Computed values

Q: What does HSE06 give for Y₃Sc₄N₇ [Immm, orthorhombic]?
A: The calculated widest gap near the Fermi level is 0.963 eV and the calculated gap between filled and empty levels is 0.963 eV.

Q: What does HSE06+D3(BJ) give for Zr₂TiSn₂Se₁₀ [P3m1, trigonal]?
A: The calculated widest gap near the Fermi level is 0.776 eV and the calculated gap between filled and empty levels is 0.776 eV.

Task: estimate the HSE06 result for a neutral Bi vacancy (6-fold site) in Ba3Sc2Bi4 [C2/m] (27-atom cell).
Answer: calculated widest gap near the Fermi level 0.512 eV, calculated gap between filled and empty levels 0.512 eV, net spin moment of the cell 3 μB and largest spin moment on one atom 0.761 μB

Task: estimate the PBEsol result for NaAgN2O4 [Fdd2].
Answer: calculated widest gap near the Fermi level 2.020 eV and calculated gap between filled and empty levels 2.020 eV

Q: What does rVV10 give for alpha-As₂Te₃?
A: The calculated widest gap near the Fermi level is 0.332 eV and the calculated gap between filled and empty levels is 0.332 eV.
In experiments on As2Te3 (C2/m), the band gap is 1.0 eV (298 K).

Q: What does HSE06 give for a niobium substitutional on silver (Nb_Ag) in AgAlO₂ [P6₃/mmc, hexagonal] (sublattice concentration 1/8)?
A: The calculated widest gap near the Fermi level is 0.349 eV, the calculated gap between filled and empty levels is 0.349 eV, the net spin moment of the cell is 2 μB and the largest spin moment on one atom is 0.847 μB.
As measured, undoped AgAlO2 (Pna21) has a band gap of 2.95 eV (powder).

Task: estimate the GW (G₀W₀@r2SCAN) result for SrReO₃ [C2/m, monoclinic].
Answer: calculated widest gap near the Fermi level 2.207 eV and calculated gap between filled and empty levels 2.207 eV

Task: estimate the PBEsol result for a lanthanum substitutional on strontium (La_Sr) in tetragonal SrTiO₃ (sublattice concentration 1/8).
Answer: calculated widest gap near the Fermi level 2.183 eV and calculated gap between filled and empty levels 0.000 eV
Experimentally, undoped SrTiO3 (I4/mcm) has a band gap of 3.2 eV (single crystal, 4.2 K, spectroscopic ellipsometry).

Task: estimate the HSE06 result for neutral antisite mercury on the lithium sublattice (Hg_Li) in Li₂HgBr₄ [I4̄2m, tetragonal] (35-atom supercell).
Answer: calculated widest gap near the Fermi level 2.158 eV, calculated gap between filled and empty levels 0.761 eV, net spin moment of the cell 1 μB and largest spin moment on one atom 0.355 μB

Task: estimate the r2SCAN+rVV10 result for a neutral Te interstitial in KInTe2 [I4/mcm] (32-atom cell).
Answer: calculated widest gap near the Fermi level 1.157 eV and calculated gap between filled and empty levels 1.157 eV

Task: estimate the r2SCAN result for hexagonal elpasolite Cs₂NaGaF₆.
Answer: calculated widest gap near the Fermi level 7.299 eV and calculated gap between filled and empty levels 7.299 eV

Q: What does PBEsol give for Sb substituting for Si (site 2 of 2) in Mg3Y2Si3N8 [Pm] (1 in 6)?
A: The calculated widest gap near the Fermi level is 0.907 eV and the calculated gap between filled and empty levels is 0.000 eV.